DFT results

| formula | symmetry | system | method | remark | result | measured |
|---|---|---|---|---|---|---|
| orthorhombic intermetallic Pt4CuAl3 | Fmmm | - | HSE06 | - | theoretical band gap 0.00 eV | - |
| La7Ni16 | Fmm2 | - | r2SCAN | - | density of states within about 0.4 eV of the Fermi level 0.622 states/eV per atom | - |
| barium titanium fluoride (BaTiF6) | - | slab cut parallel to the (11-20) plane, ~7 Å thick, outermost F replaced by Br | r2SCAN | - | electron affinity 5.30 eV | - |
| monoclinic intermetallic La2ZnGa2 | C2/m | neutral hydrogen interstitial, 30-site supercell | SG4 | - | density of states within about 0.4 eV of the Fermi level 0.687 states/eV per atom | - |
| trigonal K2SO3 | P-3m1 | nitrogen dopant on an oxygen site, site fraction 1/18 | PBEsol | - | net spin moment of the cell 1 μB; largest spin moment on one atom 0.224 μB | - |
| rhombohedral intermetallic CoCu | R-3m | - | PBEsol | - | lowest optical phonon at the zone centre (negative if imaginary) 91.70 cm⁻¹ | - |
| monoclinic zirconium tantalum antimonide (Zr5TaSb2) | C2/c | arsenic dopant on an antimony site, site fraction 1/8 | HSE06 | - | substitution energy -0.33 eV | - |
| rhombohedral scandium indium carbide (Sc3InC) | R-3m | thallium dopant on an indium site, site fraction 1/7 | PBEsol | doubtful: the average over energy may be far from the value at the Fermi level itself, and can even change the other way | density of states within about 0.4 eV of the Fermi level 0.319 states/eV per atom | - |
| hexagonal-diamond Ge | - | nitrogen substitutional, site fraction 1/48 | r2SCAN | doubtful | substitution energy 2.31 eV | - |
| trigonal Na6OTe2 | P-3m1 | (10-10)-oriented surface, 5.9 Å thick film | MS0 | - | electron affinity 3.42 eV | - |
| BaAg4As2 | P42/mnm | S substituting for As, 1 in 8 | MGGAC | - | density of states within about 0.4 eV of the Fermi level 0.171 states/eV per atom | - |
| hexagonal intermetallic ScPd2Ga | P6_3/mmc | - | PBEsol | - | volume 16.6 Å³/atom | ScPd2Ga (Fm-3m): volume = 15.97 Å³/atom (diffraction) |